Calculated properties

RaSbO2Br (Cmcm) / HSE06 hybrid DFT / calculated least direct gap: 3.68 eV
half-Heusler YPdBi (F-43m) / HSE06 hybrid DFT / calculated least direct gap: 0.33 eV [experimental value: band gap = 0.1 eV (4.6 K, scanning tunnelling spectroscopy)]
In4AsP3 (Amm2) / HSE06 hybrid DFT / calculated least direct gap: 1.04 eV
antifluorite silver telluride / HSE06 hybrid DFT / calculated least direct gap: 0.06 eV
Cr2TiO5 (Cmcm) / HSE06 hybrid DFT / calculated least direct gap: 3.09 eV
lithium vanadium fluorophosphate (P-1) / r2SCAN+U+rVV10 / calculated least direct gap: 1.50 eV
CaAs2O6 (P-31m) / HSE06 hybrid DFT / calculated least direct gap: 6.01 eV
NaLi8NSe3 (Pm-3m) / HSE06 hybrid DFT / calculated least direct gap: 3.18 eV / calculated band gap with spin-orbit coupling: 3.10 eV